Simulation summary

When ordered Sn₀.₂₅Si₀.₇₅ (P-4m2, #115) is calculated with DFT (PBE), the V/N is 23.9 Å³/atom.
When Hf₂MoO₈Ti (Pmm2, #25) is calculated with DFT (LDA), the V/N is 10.0 Å³/atom.
We ran MACE-MPA-0 (machine-learned potential) on Co₂Fe₂NiPt (P4mm, #99) (-1.2% equibiaxial strain in (001)) and found that its V/N is 12.2 Å³/atom.
We ran PBE+D3(BJ) on TaPtS2Se2 (P-3m1) (+1% biaxial strain in the (0001) plane) and found that its V/N is 19.9 Å³/atom.
When MoPtS₂Te₂ (P-6m2, #187) is calculated with PBE+D3(BJ), the V/N is 20.7 Å³/atom.
When BiO₆Pb₂Ta (I4/m, #87) is calculated with DFT (PBEsol), the V/N is 15.0 Å³/atom.
We ran DFT (PBEsol) on CuAu-ordered silver indium selenide (+3% equibiaxial strain in (110)) and found that its V/N is 27.5 Å³/atom. As measured, unstrained AgInSe2 (I-42d) has a volume of 27.27 Å³/atom (diffraction).
We ran PBEsol+D3(BJ) on Cd₂HgS₂Se (Cm, #8) and found that its V/N is 25.0 Å³/atom.
When In2TeS (Fmmm) (+3% biaxial strain in the (010) plane) is calculated with SevenNet-l3i5 (machine-learned potential), the V/N is 31.9 Å³/atom.
We ran PET-OMAD-S+D3(BJ) (machine-learned potential) on indium monosulfide (InS) (R3m, #160) and found that its V/N is 24.5 Å³/atom. When InS (Pnnm) is measured, the volume is 23.29 Å³/atom (diffraction).
We ran MACE-MPA-0 (machine-learned potential) on rutile titanium dioxide (under 2.5 GPa) and found that its V/N is 10.5 Å³/atom. Experiment gives TiO2 (P42/mnm) at ambient pressure a volume of 10.41 Å³/atom (diffraction).
When MgNiO₂ (C2/m, #12) is calculated with MACE-MPA-0 (machine-learned potential) (remark: not the ground state), the V/N is 9.7 Å³/atom.
We ran DFT (PBE) on AlCuO₆Ti₂ (R3, #146) and found that its V/N is 10.1 Å³/atom.
When Mg₃SSe₂ (P3m1, #156) is calculated with DFT (PBEsol), the V/N is 24.9 Å³/atom.
When AgAuCu₂La₄Se₈ (P2, #3) (-3% strain applied along the [010] axis) is calculated with DFT (PBEsol), the V/N is 23.2 Å³/atom.
We ran r2SCAN+D3(BJ) on ordered MgS₀.₅Se₀.₅ (P3m1, #156) (under 4 GPa) and found that its V/N is 22.6 Å³/atom.
We ran DFT (r2SCAN) on Zr2InC MAX phase (P63/mmc) (-1% biaxial strain in the (0001) plane) and found that its V/N is 18.1 Å³/atom.
When rutile magnesium fluoride (P4₂/mnm, #136) is calculated with PBE+D3(BJ), the V/N is 11.1 Å³/atom. Experimentally, it has a volume of 10.88 Å³/atom (diffraction).
We ran PET-MAD-S 1.6 (machine-learned potential) on pyrochlore lutetium titanate (under 8 GPa) and found that its V/N is 10.9 Å³/atom.
When MgO₆Sn₂Zn (R3, #146) is calculated with BLYP, the V/N is 12.4 Å³/atom.
When Pt₃Se₂Te₄ (Cm, #8) is calculated with PBE+D3(BJ), the V/N is 22.7 Å³/atom.
When AlAs₃Ga₂ (Imm2, #44) is calculated with rSCAN, the V/N is 22.8 Å³/atom.
When Ag₃TaTi₂ (P4/mmm, #123) is calculated with DFT (LDA), the V/N is 16.0 Å³/atom.
When ordered Ge₀.₇₅Si₀.₂₅ (P-6m2, #187) (-2% strain applied along the [0001] axis) is calculated with DFT (PBEsol), the V/N is 21.9 Å³/atom.